{"formula": "trigonal Ga₃N₂P", "sg": "P3m1, trigonal", "xc": "PBEsol", "density of states within about 0.2 eV of the Fermi level [states/eV per atom]": 0.069, "Drude plasma energy (in the basal plane) [eV]": 2.258, "resistivity times mean free path, ρλ (mean over directions) [10⁻¹⁶ Ω m²]": 67.23, "resistivity times mean free path, ρλ (in the basal plane) [10⁻¹⁶ Ω m²]": 55.01}
{"formula": "corundum-type chromic oxide", "case": "uniaxial strain ∥ [112̄0]: +0.75%", "expt.": "unstrained Cr2O3 (R-3c): volume = 9.64 Å³/atom (diffraction)", "xc": "rigid-ion Morse (force field)", "volume [Å³/atom]": 9.8}
{"formula": "Cd3SSe2", "sg": "Cm", "case": "-0.5% uniaxial strain along [001]", "xc": "Stillinger-Weber (force field)", "energy relative to the unstrained cell [meV/atom]": 0.206, "uniaxial stress, positive in tension [GPa]": -0.515}
{"formula": "trigonal CuGaS₂ (copper gallium disulfide)", "sg": "P3m1, trigonal", "case": "-4.5% isotropic strain within the (0001) plane", "expt.": "unstrained CuGaS2 (I-42d): volume = 18.72 Å³/atom (diffraction)", "xc": "PET-MAD-S 1.6 (machine-learned potential)", "volume [Å³/atom]": 17.7}
{"formula": "MoS₆TaW", "case": "nanosheet", "xc": "optB86b-vdW", "work function [eV]": 5.88}
{"formula": "rhombohedral AgCu₂Ti₂", "sg": "R3m, rhombohedral", "xc": "PBE", "volume [Å³/atom]": 15.3}
{"formula": "cubic Be₉Ga₆Hf₆Ni₈", "sg": "Fm3̄m, cubic", "xc": "PBE", "net magnetic moment [μB/atom]": 0.00}
{"formula": "33R-carborundum", "case": "uniaxial strain ∥ [0001]: +0.8%", "expt.": "unstrained SiC (P3m1): volume = 10.34 Å³/atom (diffraction)", "xc": "r2SCAN", "volume [Å³/atom]": 10.4}
{"formula": "dyscrasite (Ag₃Sb)", "sg": "Pmm2, orthorhombic", "xc": "r2SCAN", "density of states within about 0.2 eV of the Fermi level [states/eV per atom]": 0.272, "mean Fermi velocity [10⁵ m/s]": 8.905}
{"formula": "monoclinic GeSb₇Zr₄", "sg": "Pm, monoclinic", "case": "-0.8% isotropic strain within the (001) plane", "xc": "r2SCAN", "lattice constant a [Å]": 7.274, "lattice constant b [Å]": 3.954, "lattice constant c [Å]": 9.707, "density [g/cm³]": 7.671, "mean distance to the nearest neighbour [Å]": 2.933, "shortest distance from Ge to its first shell of neighbours [Å]": 2.784}
{"formula": "tetragonal ordered In₀.₇₅Ga₀.₂₅P", "sg": "P4̄m2, tetragonal", "case": "+1.6% isotropic strain within the (001) plane", "xc": "PBE+D3", "energy relative to the unstrained cell [meV/atom]": 3.266, "mean in-plane stress, positive in tension [GPa]": 1.421}
{"formula": "HfPtS₂Te₂", "case": "nanosheet, +1.5% uniaxial strain along the shortest lattice vector", "xc": "r²SCAN+rVV10", "work function [eV]": 4.73}
{"formula": "tetragonal Ba₂O₆SnZr", "sg": "P4/mmm, tetragonal", "case": "uniaxial strain ∥ [001]: +1.5%", "xc": "PBEsol", "lowest optical phonon at the zone centre (negative if imaginary) [cm⁻¹]": 81.99, "mean electronic relative permittivity": 4.791, "long-wavelength refractive index (mean over directions)": 2.189, "birefringence (extraordinary less ordinary index)": 0.007}
{"formula": "rhombohedral O₂PbSn", "sg": "R3m, rhombohedral", "case": "+3% isotropic strain within the (0001) plane", "xc": "PBE", "theoretical band gap [eV]": 1.04}
{"formula": "CdMgPt4", "sg": "P-6", "xc": "SevenNet-0 (machine-learned potential)", "remark": "without LO-TO splitting", "highest zone-center phonon frequency [cm-1]": 242}
{"formula": "NaCl (table salt)", "expt.": "volume = 22.43 Å³/atom (diffraction)", "xc": "PBEsol", "volume [Å³/atom]": 21.9}